Computed values

## NiPtV (Imm2), uniaxial [100] strain of -1%
PBEsol results
density of states within about 0.2 eV of the Fermi energy: 0.763 states/eV per atom
average vF: 3.784 10⁵ m/s
strain energy: 1.265 meV per atom
σ (uniaxial, tension positive): -3.463 GPa

## Nb2Se5 (I4/mmm)
PBEsol results
density of states within about 0.2 eV of the Fermi energy: 0.533 states/eV per atom

## ordered Ta0.5Nb0.5C (R-3m), +2.4% (0001) biaxial strain
PBE results
density of states within about 0.2 eV of the Fermi energy: 0.362 states/eV per atom
average vF: 7.040 10⁵ m/s
strain energy: 22.99 meV per atom
direction-averaged in-plane stress σip (positive for tension): 13.28 GPa

## Co2NiSiGe (P-6m2), +3% (0001) biaxial strain
PBEsol results
density of states within about 0.2 eV of the Fermi energy: 1.073 states/eV per atom

## NbN (Fm-3m), on the lattice of ZrN
PBE results
density of states within about 0.2 eV of the Fermi energy: 0.561 states/eV per atom
average vF: 7.246 10⁵ m/s
arithmetic mean of the Voigt and Reuss shear moduli: 88.80 GPa
aggregate Young's modulus Y (VRH): 228.3 GPa
stiffness matrix element C11: 355.3 GPa
stiffness matrix element C12: 88.11 GPa
measured: unstrained NbN (Fm-3m): shear modulus 165 GPa (Voigt average of elastic constants measured by neutron scattering), C11 608 GPa (295 K, neutron scattering), C12 134 GPa (295 K, neutron scattering); unstrained NbN (cubic, Fm-3m): Young's modulus 360 GPa (298 K)

## AlPTe4 (I222)
LDA results
density of states within about 0.2 eV of the Fermi energy: 0.253 states/eV per atom

## Al3CoPtIr (P4mm)
r²SCAN results
density of states within about 0.2 eV of the Fermi energy: 0.337 states/eV per atom

## Cu3VTi2 (P3m1), at p = 2 GPa
WC results
density of states within about 0.2 eV of the Fermi energy: 0.860 states/eV per atom

## Fe2Co3Ni3 (Pmmm)
PBE results
density of states within about 0.2 eV of the Fermi energy: 0.845 states/eV per atom
spin polarization P close to the Fermi level: -63.39 %
largest on-site spin moment: 2.706 μ_B

## Sc4BaSi3 (P4/mmm)
PBEsol results
density of states within about 0.2 eV of the Fermi energy: 0.751 states/eV per atom

## Ni2YSi2 (I4/mmm), at p = 6 GPa
PBEsol results
density of states within about 0.2 eV of the Fermi energy: 0.593 states/eV per atom

## HfSeTe, sheet, on the lattice of WSeTe
PW91 results
density of states within about 0.2 eV of the Fermi energy: 0.806 states/eV per atom

## TaC (P63/mmc)
SCAN results
density of states within about 0.2 eV of the Fermi energy: 0.399 states/eV per atom
average vF: 6.871 10⁵ m/s

## NbVO4 (I-4m2), +1% (100) biaxial strain
LDA results
density of states within about 0.2 eV of the Fermi energy: 0.619 states/eV per atom
spin polarization P close to the Fermi level: 89.01 %
largest on-site spin moment: 1.538 μ_B

## ordered Ta0.4Nb0.6N (R-3m), at p = 10 GPa
PBEsol results
density of states within about 0.2 eV of the Fermi energy: 0.426 states/eV per atom

## BiTi3 (P63/mmc), -1% (0001) biaxial strain
PBE results
density of states within about 0.2 eV of the Fermi energy: 1.582 states/eV per atom
strain energy: 2.314 meV per atom
direction-averaged in-plane stress σip (positive for tension): -1.915 GPa

## TaP (P-6m2)
PBE results
density of states within about 0.2 eV of the Fermi energy: 0.157 states/eV per atom

## GaAl2 (Cmcm)
r²SCAN results
density of states within about 0.2 eV of the Fermi energy: 0.370 states/eV per atom

## ZrTe2 (P-3m1), -0.75% (0001) biaxial strain
PBE+D3(BJ) results
density of states within about 0.2 eV of the Fermi energy: 0.347 states/eV per atom
average vF: 5.542 10⁵ m/s
strain energy: 0.880 meV per atom
direction-averaged in-plane stress σip (positive for tension): -0.656 GPa

## InAu3Pd (P3m1)
rev-vdW-DF2 results
density of states within about 0.2 eV of the Fermi energy: 0.364 states/eV per atom

## WCrP4 (Cm)
PBE results
density of states within about 0.2 eV of the Fermi energy: 0.201 states/eV per atom

## AgCoZr2 (Amm2), -1% (010) biaxial strain
PBE results
density of states within about 0.2 eV of the Fermi energy: 0.904 states/eV per atom
average vF: 2.187 10⁵ m/s
strain energy: 1.898 meV per atom
direction-averaged in-plane stress σip (positive for tension): -1.330 GPa

## Hf2Ti3C2N3 (Imm2), -1% (001) biaxial strain
LAK results
density of states within about 0.2 eV of the Fermi energy: 0.327 states/eV per atom

## Ti5C2N3 (C2/m), +1% (001) biaxial strain
LAK results
density of states within about 0.2 eV of the Fermi energy: 0.336 states/eV per atom